SCAN gives monoclinic FeCoB2 (space group P21/m) a magnetization M of 0.28 Bohr magnetons per atom.
GGA-PBEsol gives WVSe4 (space group P-6m2) a magnetization M of 0.15 Bohr magnetons per atom.
GGA-PBE gives a 2D slab of PbPS3 (cell parameters taken from SnPS3) an electron effective mass of 0.85 m_0.
GGA-PBE predicts that PbSiC2 (space group I-42d) has a bulk modulus B of 143 GPa.
GGA-PBE predicts that rhombohedral ZrSn3S8 (space group R-3m) (+1.5% (0001) biaxial strain) has an E(ε) − E(0) of 2.801 meV per atom and an average in-plane stress (tensile positive) of 1.187 GPa.
GGA-PBE gives rhombohedral Ag3Cu3Al2 (space group R-3m) a calculated E_gap of 0.00 eV.
SCAN predicts that WMoCo2 (space group Cmmm) (on the lattice of TaMoCo2) has a near-Fermi-level density of states (DOS, window half-width ≈ 0.2 eV) of 0.863 states/eV per atom, a mean magnitude of the group velocity on the Fermi surface of 3.876 10⁵ m/s, a spin polarisation in the vicinity of the Fermi level of -17.56 % and a maximum atom-resolved spin moment of 0.818 μB.
PET-OMat-S (machine-learned potential) gives MnP (space group Pnma) (remark: doubtful: it relaxed to a cell whose proportions differ from the given one's by over 8%) a V/N of 12.1 Å³ per atom. Experiment gives MnP (Pnma) a volume of 12.34 Å³/atom (diffraction).
GGA-PBEsol gives rocksalt SnSe ((001) plane strained biaxially by +1.6%, remaining dimensions unchanged) a lowest ω_opt(Γ) (< 0 if imaginary) of -29.45 cm-1.
r²SCAN gives cubic Ni (space group Fm-3m) a bulk modulus B of 222 GPa. When it is measured, the bulk modulus is 188 GPa (fcc, 0 K).
r2SCAN+D3(BJ) gives trigonal In2GaSeS3 (space group P3m1) a lattice parameter along the a axis of 3.946 Å, a cell length c of 12.80 Å, a ρ of 4.565 g/cc, a ⟨d_NN⟩ of 2.453 Å, a shortest S–X distance (X in the first shell) of 2.294 Å and a longest S–neighbour distance in the first coordination sphere of 2.721 Å.
DFT-LDA predicts that tetragonal Ga2AlAs3 (space group I-4m2) has a calculated E_gap of 0.42 eV.
GGA-PBEsol predicts that LiAgP2S6 (space group C2) (-1% biaxial strain in the (010) plane) has a V/N of 20.0 Å³ per atom.
GGA-PBEsol gives orthorhombic MgSnN2 (space group Pna21) (remark: doubtful) a static dielectric constant κ of 10.4.
GFN1-xTB (tight binding) gives trigonal Al3P2As (space group P3m1) a bulk modulus B of 69 GPa.
PET-OMat-S+D3(BJ) (machine-learned potential) predicts that monoclinic InBAl2As4 (space group Pm) has a lowest ω_opt(Γ) (< 0 if imaginary) of 58.54 cm-1.
vdW-DF predicts that tetragonal ZnSiSb2 (space group P4/mmm) (remark: doubtful) has a mean magnitude of the group velocity on the Fermi surface of 8.502 10⁵ m/s.
GFN1-xTB (tight binding) gives monoclinic HfWZr2S8 (space group C2/m) a near-Fermi-level density of states (DOS, window half-width ≈ 0.4 eV) of 0.597 states/eV per atom, an isotropic shear modulus μ (Hill approximation) of 12.43 GPa, a modulus of elasticity (Hill average) of 31.84 GPa, a Poisson's ratio from the Hill-averaged bulk and shear moduli of 0.281, a longitudinal sound speed in the polycrystalline material of 2.896 km s⁻¹ and a transverse wave speed c_T in a polycrystalline solid of 1.598 km s⁻¹.
GGA-PBE gives cubic BaCl2 (space group Fm-3m) (remark: without LO-TO splitting) a highest phonon wavenumber at q = 0 (without LO–TO splitting) of 153 cm-1.
optB88-vdW gives hexagonal Rb2CdHfSe4 (space group P-6m2) a near-Fermi-level density of states (DOS, window half-width ≈ 0.2 eV) of 0.576 states/eV per atom.
r²SCAN predicts that tetragonal LuYAl2O6 (space group P4/mmm) (remark: doubtful: it includes the strain energy of another functional's geometry) has a formation energy from the elements of -3.46 eV per atom.
rigid-ion Morse (force field) gives GeTi2O6 (space group C222) a lowest ω_opt(Γ) (< 0 if imaginary) of 13.17 cm-1.
DFT-LDA gives trigonal Ga2AlN3 (space group P3m1) (-1.5% uniaxial deformation along [11-20]) a lowest ω_opt(Γ) (< 0 if imaginary) of 120.2 cm-1, an average electronic part of the relative permittivity of 5.230 and a n_∞ (orientational average) of 2.287.
GGA-PBE predicts that monoclinic InGaAl2N4 (space group Cm) (+4.5% uniaxial deformation along [001]) has a V/N of 12.5 Å³ per atom.